Simulation summary

DFT (r2SCAN) predicts that ScMnPt$_{4}$ intermetallic in No. 216 has a calculated density of 14.27 g/cc, a mean nearest-neighbour (NN) spacing of 2.772 angstrom, a unit-cell edge length a of 7.427 angstrom and an average distance from the Pt site to its 6 nearest neighbors of 2.626 angstrom.
DFT (LDA) gives CuBGe$_{4}$N$_{4}$ in No. 215 (remark: doubtful: it includes the strain energy of another functional's geometry) a ΔE$_{f}$ of 1.26 eV atom⁻¹.
hybrid DFT (HSE06) gives Ta3Ru3Ga2 in R3m a ΔE$_{f}$ of -0.46 eV atom⁻¹.
MGGAC gives Ba$_{2}$ScBiN$_{6}$ (barium scandium bismuth nitride) in No. 123 (+2.4% axial strain in the [110] direction) an electronic density of states near the Fermi level (within about 0.2 eV) of 1.052 states/eV per atom.
DFT (PBEsol) predicts that Co$_{5}$PdNi$_{2}$ intermetallic in No. 160 (under 10 GPa pressure) has a unit-cell edge length a of 2.477 angstrom, a lattice constant c of 47.98 angstrom, a calculated density of 10.13 g/cc, a mean nearest-neighbour (NN) spacing of 2.418 angstrom, a shortest bond length from Co to its first coordination sphere of 2.395 angstrom and a first-shell Co bond distance (max.) of 2.595 angstrom.
AM05 predicts that CaIn$_{2}$Te$_{4}$ (calcium indium telluride) in No. 97 has a ΔE$_{f}$ of -0.63 eV atom⁻¹.
PBEsol+SOC predicts that rock-salt InP has an electronic density of states near the Fermi level (within about 0.2 eV) of 0.542 states/eV per atom and an average band velocity magnitude at E$_{F}$ of 7.371 10⁵ m/s.
hybrid DFT (HSE06) gives LaYCu$_{2}$O$_{4}$ (lanthanum yttrium copper oxide) in No. 164 a calculated VBM–CBM gap of 3.94 eV.
DFT (r2SCAN) predicts that Be$_{2}$Zn$_{3}$S$_{5}$ (beryllium zinc sulfide) in No. 160 (-1.2% axial strain in the [0001] direction) has a total energy per atom referenced to zero strain of 1.257 meV/atom and a tension-positive uniaxial stress of -1.794 GPa.
DFT (r2SCAN) gives SbGaN$_{2}$ in No. 164 (using the AlGaN$_{2}$ cell parameters) an elastic stiffness constant C$_{33}$ of 745.5 GPa, an elastic stiffness constant C$_{44}$ of 149.4 GPa, a Hill-averaged Poisson ratio of 0.390, a polycrystalline longitudinal elastic wave velocity v$_{l}$ of 8.792 km s⁻¹, an isotropic aggregate V$_{S}$ of 3.733 km s⁻¹ and a Debye characteristic temperature from elastic data of 608.0 K.
BEEF-vdW gives Y6P2SbAs3 in Cm an electronic density of states near the Fermi level (within about 0.4 eV) of 0.142 states/eV per atom.
hybrid DFT (HSE06) predicts that A15 CoV$_{3}$ ((110)-plane biaxial strain: +1%) has a calculated VBM–CBM gap of 0.00 eV.
DFT (r2SCAN) predicts that SnCdSTe in No. 10 has a V/N of 26.0 Å3/atom.
MACE-MPA-0 (machine-learned potential) predicts that Mo2Sn3S6Se4 in P3m1 (remark: doubtful: it includes the strain energy of another functional's geometry) has a ΔE$_{f}$ of -0.32 eV atom⁻¹.
PET-OMat-S (machine-learned potential) gives Rh$_{2}$CoAl$_{2}$ intermetallic in No. 139 (remark: without LO-TO splitting) a maximum zone-center phonon frequency (no LO-TO splitting) of 356 1/cm.
WC predicts that ZrFe$_{6}$P$_{4}$ (zirconium iron phosphide) in No. 187 has an electronic density of states near the Fermi level (within about 0.4 eV) of 0.745 states/eV per atom.
hybrid DFT (HSE06) gives Sr$_{2}$Ir intermetallic in No. 12 a ΔE$_{f}$ of -0.10 eV atom⁻¹.
DFT (LDA) gives In$_{3}$Se$_{2}$S in No. 156 (under 3 GPa pressure) a V/N of 25.5 Å3/atom.
r²SCAN+D3(BJ) gives Cs4IrS4 in C2/m (-1.5% uniaxial strain along [100]) (remark: not the ground state) a magnetization M of 0.33 Bohr magnetons per atom.
DFT (PBEsol) predicts that SrCa$_{3}$MgIn$_{3}$ intermetallic in No. 160 (R3m site ordering, fraction of unlike pairs = 50%) has a V/N of 28.9 Å3/atom.
DFT (PBEsol) gives CrN (chromium nitride) in No. 194 a V/N of 7.8 Å3/atom. When CrN (Fm-3m) is measured, the volume is 8.92 Å³/atom (diffraction).
optB88-vdW gives InZn$_{2}$PN$_{4}$ in No. 82 a calculated VBM–CBM gap of 1.44 eV.
HSE12s gives MnS2 in P-3m1 a magnetization M of 1.00 Bohr magnetons per atom.
DFT (r2SCAN) predicts that Fe2Ni12InGa in I4/mmm has an electronic density of states near the Fermi level (within about 0.4 eV) of 0.581 states/eV per atom, a degree of spin polarisation around E$_{F}$ of -46.17 % and a maximum spin magnetic moment on a single atom of 3.132 μ_B.
r²SCAN+D3(BJ) gives CH$_{7}$Ga$_{3}$O in No. 2 (under 1.5 GPa pressure) a min. optical phonon freq. at Γ (imag. as negative) of 33.07 1/cm.
MACE-MPA-0 (machine-learned potential) predicts that Mo$_{4}$Cu$_{3}$Ni$_{3}$ intermetallic in No. 156 has a ΔE$_{f}$ of 0.23 eV atom⁻¹.
r²SCAN+D3(BJ) predicts that PdAgBr$_{6}$ (palladium silver bromide) in No. 12 ((001)-plane biaxial strain: +0.5%) has a first-shell Pd bond distance (max.) of 2.511 angstrom and a strain perpendicular to the (001) plane of -0.207 %.
DFT (r2SCAN) gives BaSrSbBr in R3m (on the lattice of BaSrSbI) an elastic stiffness constant C$_{33}$ of 23.48 GPa, an elastic stiffness constant C$_{44}$ of 3.57 GPa, a Hill-averaged Poisson ratio of 0.375, a polycrystalline longitudinal elastic wave velocity v$_{l}$ of 2.279 km s⁻¹, an isotropic aggregate V$_{S}$ of 1.018 km s⁻¹ and a Debye characteristic temperature from elastic data of 97.34 K.
PET-MAD-S 1.6 (machine-learned potential) predicts that Ag2CuAu3 in P3m1 has a K$_{0}$ of 118 GPa.
AM05 predicts that Cd$_{3}$SSe$_{2}$ in No. 156 has a m$_{h}$* (harmonic average over directions) of 0.237 mₑ.
BLYP gives MnReIr$_{8}$ intermetallic in No. 83 (magnetic moments in a 120° spiral) a magnetization M of 0.00 Bohr magnetons per atom.
PET-MAD-S 1.6 (machine-learned potential) gives BaZnGa$_{2}$In intermetallic in No. 119 a ΔE$_{f}$ of -0.47 eV atom⁻¹.